First-principles data

r²SCAN run on Ca2ZnIn2 (C2/m) finished: V/N = 26.7 Å³ per atom
r2SCAN+U+rVV10 run on V2RbCs3Br9 (C2/m, monoclinic) finished: V/N = 34.9 Å³ per atom
r²SCAN run on Sn5Yb3 (Cmcm, orthorhombic) finished: V/N = 26.4 Å³ per atom [measured: volume = 26.99 Å³/atom (293 K, diffraction)]
r2SCAN+rVV10 run on Bi2Zr2Ba (I4/mmm, tetragonal) finished: V/N = 31.2 Å³ per atom
r²SCAN run on Mo3W6Nb (P2_1/m, monoclinic) finished: V/N = 16.0 Å³ per atom
r2SCAN+rVV10 run on PdNiBa2Sb2 (P-6m2, hexagonal) finished: V/N = 28.8 Å³ per atom
r²SCAN run on BaRhZn (P-6m2) finished: V/N = 25.3 Å³ per atom
r²SCAN run on Sn4Rh5Sr2 (Fmmm, orthorhombic) finished: V/N = 22.0 Å³ per atom
r2SCAN+rVV10 run on C13H14ClNO2S2 (P2_1, monoclinic) finished: V/N = 10.8 Å³ per atom
r²SCAN run on EuUO4 (R-3m) finished: V/N = 13.3 Å³ per atom
r²SCAN run on Hf2Se3 (R-3, rhombohedral) finished: V/N = 22.9 Å³ per atom
r²SCAN run on ZrFe4Ir (F-43m) finished: V/N = 13.7 Å³ per atom